Within r2SCAN linear response, Ba1 Co1 S2 (Cmcm, #63) (transition: Néel) is found to have a Weiss constant θ from linear-response J_ij of -603 K, a spin-wave bandwidth (linear response) of 121 meV and a magnon velocity from linear response of 56.3 km/s. Gd1 Pb2 Rh3 (P-3m1, #164) was studied in DFT (r2SCAN), where its density equals 12.72 g cm⁻³, its signed distance to the hull of all other phases (positive above) equals 59 meV atom⁻¹, its energy of cohesion equals 4.71 eV atom⁻¹ and its electronic density of states at the Fermi level N(E_F) equals 0.65 per eV per atom. Within r2SCAN+rVV10, K1 S3 Tl5 (C2/m, #12) is found to have a calculated E_g of 0.49 eV. Al2 Cu1 Ni1 (Cmmm, #65) was studied in DFT (r2SCAN), where its volume equals 12.3 Å³ per atom. Within hybrid DFT (HSE06), lithium beryllium phosphate (Pc, #7) is found to have a calculated E_g of 8.38 eV. Within DFT (r2SCAN), Al1 Cs1 O4 Ti1 (F-43m, #216) is found to have a volume of 19.8 Å³ per atom. Within DFT (r2SCAN), MoO3 (R3c) is found to have a calculated smallest direct gap of 2.81 eV. Experiment gives MoO3 (orthorhombic alpha-MoO3, Pnma) a smallest direct gap of 3.2 eV (nanostructure, diffuse reflectance spectroscopy). Within r2SCAN+rVV10, Bi1 La3 Se3 (R3c, #161) is found to have a magnetic moment per atom of 0.00 μB per atom. Cl6 Fe1 Ni1 Rb2 (P4/mmm, #123) was studied in r2SCAN+U+rVV10 fit to orders, Monte Carlo, where its T_N from exchange constants fitted to spin-configuration energies equals 254 K. H8 Mg1 Re1 (Cm, #8) was studied in DFT (r2SCAN), where its ΔH_f equals -0.06 eV atom⁻¹. Cu1 I1 Te3 Y2 (P3m1, #156) was studied in DFT (r2SCAN), where its clamped-ion permittivity ε_∞ computed with the r2SCAN functional equals 8.31. Co2 O5 Rb3 (P1, #1) was studied in r2SCAN+U, where its volume equals 17.8 Å³ per atom. Within DFT (r2SCAN), TiV4C4 (I4/m) is found to have a calculated E_g of 0.00 eV. Rh7 Zr1 (Fm-3m, #225) was studied in DFT (r2SCAN), where its magnetic moment per atom equals 0.00 μB per atom. Within r2SCAN+rVV10, barium monoferrite (BaFe2S4) is found to have a magnetic moment per atom of 0.00 μB per atom. Hg2 S1 Se3 Tl2 (P1, #1) was studied in DFT (r2SCAN), where its clamped-ion permittivity ε_∞ computed with the r2SCAN functional equals 8.12.